Calculations on K2Co3O5 (space group Pmmn) with r²SCAN+U yield a density of 4.17 g/cm³ and an energy above competing phases of 93 meV/atom. Calculations on Co₄HfTa (space group P4/mmm) with r²SCAN yield a largest atomic moment of 1.72 μB, a magnetisation of 0.00 T, a size of the spin polarisation at Fermi level of 0.0 % and a lead of parallel spins over the best other order of 0.0 meV per magnetic atom. With r²SCAN, we obtain for Ga₂RhU (space group Cmcm) a density of 11.01 g/cm³, an energy above competing phases of 16 meV/atom, a cohesive energy of 4.75 eV/atom and a states at Fermi level of 0.66 per eV per atom. With GGA-PBE, we obtain for As₂CeCu (space group P4/nmm) an energy of formation of -0.84 eV per atom. With GGA-PBE, we obtain for AgCrP₂Se₆ (space group Fdd2) a density of 4.85 g/cm³, an energy above competing phases of 57 meV/atom and a cohesive energy of 3.13 eV/atom. Calculations on CuHgISe (space group Pna2₁) with r²SCAN+rVV10 yield a volume of 27.6 Å³ per atom. Calculations on Ba₂LaO₆Pu (space group Fm3̄m) with r²SCAN yield a net moment of 0.00 μB per atom. Calculations on AgGdGe (space group P6₃mc) with r²SCAN yield a volume of 21.5 Å³ per atom. In experiments on AgGdGe (P-62m), the volume is 20.92 Å³/atom (diffraction). With r²SCAN0, we obtain for ThSiO4 (space group I41/amd) a theoretical band gap of 8.19 eV. Calculations on F₃LiPb (space group R3̄) with r²SCAN+rVV10 yield a net moment of 0.00 μB per atom. Calculations on HfMnO₆Ta (space group Pc) with GGA-PBE yield a net moment of 0.00 μB per atom. With r²SCAN+U, we obtain for RbCr2F6 (space group Pnma) a density of 3.86 g/cm³ and an energy above competing phases of -9 meV/atom. With HSE, we obtain for Cs₃IO₃Th (space group P6₃/m) a theoretical band gap of 2.95 eV. With GGA-PBE, we obtain for BaTaIr5B2 (space group I4/mmm) a density of 14.40 g/cm³, an energy above competing phases of 14 meV/atom, a cohesive energy of 7.15 eV/atom and a states at Fermi level of 0.34 per eV per atom. Calculations on Cr₂CuSe₄ (space group C2/m) with r²SCAN+rVV10 yield a largest atomic moment of 2.84 μB, a magnetisation of 0.47 T, a size of the spin polarisation at Fermi level of 44 % and a lead of parallel spins over the best other order of 12 meV per magnetic atom. In experiments on Cr2CuSe4 (spinel, Fd-3m), the ordered moment is 2.8079 μB (for Cr, 4.2 K, B site) and the saturation moment per atom is 0.706 μB (4 K). Calculations on O₁₀V₉ (space group P1̄) with r²SCAN+U yield a largest atomic moment of 2.15 μB, a magnetisation of 0.00 T and a lead of parallel spins over the best other order of -239.6 meV per magnetic atom.